We ran HSE06 hybrid DFT on Sn2GeTe3S2Se (P3m1) and found that its computed energy band gap is 0.0 eV.

When Fe₄AsP (#99) (-1.2% (001) biaxial strain) is calculated with SevenNet-0 (machine-learned potential), the energy relative to the unstrained structure is 1.896 meV/atom and the average in-plane normal stress (+ tensile, − compressive) is -2.175 GPa.

When MoReS2Se2 (P3m1) is calculated with DFT-LDA (remark: doubtful: it includes the strain energy of another functional's geometry), the enthalpy of formation is -0.6 eV atom⁻¹.

When GeSi₇C₈ (#156) is calculated with LAK, the computed energy band gap is 2.8 eV.

When CdMnSe2 (I41/amd) is calculated with SevenNet-0 (machine-learned potential), the lowest q = 0 optical phonon frequency ν_opt (minus sign if imaginary) is 44.52 cm⁻¹.

We ran optB88-vdW on Ba2BiTaO6 (R-3) (+2% uniaxial strain along [0001]) and found that its CBM effective mass is 0.47 m0.

When Cr₃FeSi₄ (#146) is calculated with MACE-MPA-0 (machine-learned potential) (remark: without LO-TO splitting), the highest Γ-point phonon frequency is 429 cm⁻¹.

We ran GW (G₀W₀@PBE) on Hf₃SiO₈ (#215) (at the lattice parameters of Hf₃TiO₈) and found that its computed energy band gap is 5.8 eV.

When Ba2CaHf3O9 (Amm2) (-1.2% uniaxial strain along [100]) is calculated with DFT (PBE), the cell volume per atom is 14 Å3/atom.

Measurements on MgZnO2 (alloy, P63mc) find a band gap of 4.5 eV (film). We ran HSE06@PBE on MgZnO2 (P4/mmm) (-2.4% uniaxial strain along [110], other dimensions held) and found that its computed Eg^dir is 4.414 eV.

We ran DFT-LDA on Pd2CoNiO4 (P2/m) (-3% uniaxial strain along [001]) and found that its mean density of states in a window of roughly ±0.2 eV centred on EF is 0.591 states/eV per atom, its spin polarization near the Fermi level is 33.62 % and its largest atomic spin magnetic moment is 0.434 μB.

When GaSb is calculated with RPBE, the relative energy E_rel (reference: Pm3̄m structure) is -357.6 meV/atom.

In experiments on unstrained Sr2MnO4 (K2NiF4 type, I4/mmm), the ordered moment is 2.42 μB (for Mn, along c, neutron diffraction). When Sr₂MnO₄ (#139) (+0.8% (001) biaxial strain) is calculated with DFT (PBE), the direction-averaged hole mass mh (harmonic mean) is 2.124 m0, the largest atomic spin magnetic moment is 2.606 μB, the energy relative to the unstrained structure is 1.134 meV/atom and the average in-plane normal stress (+ tensile, − compressive) is 1.920 GPa.

When CoNiSi₄ (#166) (-2% (0001) biaxial strain) is calculated with r2SCAN meta-GGA, the cell volume per atom is 12 Å3/atom.

When Ba₂CaB₂O₆ (#12) (-2% (001) biaxial strain) is calculated with HSEsol, the computed Eg^dir is 5.736 eV.

When ScInSe₃ (#119) (+1.5% (001) biaxial strain) is calculated with PET-OMAD-S (machine-learned potential), the energy relative to the unstrained structure is 4.055 meV/atom and the average in-plane normal stress (+ tensile, − compressive) is 1.646 GPa.

When Pd₂GeSi (#31) (uniaxial strain ε = -0.75% along [001]) is calculated with DFT (PBEsol), the maximum first-shell bond length around silicon is 2.868 Å and the average transverse strain is 0.322 %.

Experimentally, NbN (Fm-3m) has a shear modulus of 165 GPa (Voigt average of elastic constants measured by neutron scattering), a Young's modulus of 400 GPa (sound velocity), a C11 of 608 GPa (295 K, neutron scattering) and a C12 of 134 GPa (295 K, neutron scattering). When delta-NbN is calculated with DFT (PBEsol), the mean density of states in a window of roughly ±0.2 eV centred on EF is 0.479 states/eV per atom, the average Fermi velocity is 8.446 10⁵ m/s, the isotropic shear modulus μ (Hill approximation) is 136.9 GPa, the Young's modulus (Voigt–Reuss–Hill average) is 361.6 GPa, the elastic tensor component C11 is 714.9 GPa and the elastic tensor component C12 is 146.4 GPa.

When In2SeS (P-6m2) is calculated with SevenNet-l3i5+D3(BJ) (machine-learned potential), the isotropic shear modulus μ (Hill approximation) is 12.75 GPa, the Young's modulus (Voigt–Reuss–Hill average) is 33.99 GPa, the elastic tensor component C11 is 68.40 GPa, the elastic tensor component C12 is 35.39 GPa, the elastic tensor component C13 is 16.32 GPa and the elastic tensor component C33 is 46.32 GPa.

We ran r2SCAN+D3(BJ) on Cu₆AlGa (#25) (at the lattice parameters of Cu₆AlSn) and found that its mean density of states in a window of roughly ±0.2 eV centred on EF is 0.322 states/eV per atom.

We ran vdW-DF-cx on ZrMn₄Al₈ (#139) and found that its cell volume per atom is 14 Å3/atom.

We ran PET-OMAD-S (machine-learned potential) on A15 Cr₃Ir (uniaxial strain ε = -0.8% along [110]) and found that its energy relative to the unstrained structure is 0.574 meV/atom and its axial stress under uniaxial loading (tensile positive) is -1.899 GPa.

We ran DFT (PBE) on 6H-SiC (P63mc) (started as P63mc (form 2)) and found that its total energy per atom referenced to the zinc-blende (B3) structure is -0.56 meV/atom.

When K₂NaScF₆ (#123) is calculated with WC, the computed Eg^dir is 4.941 eV.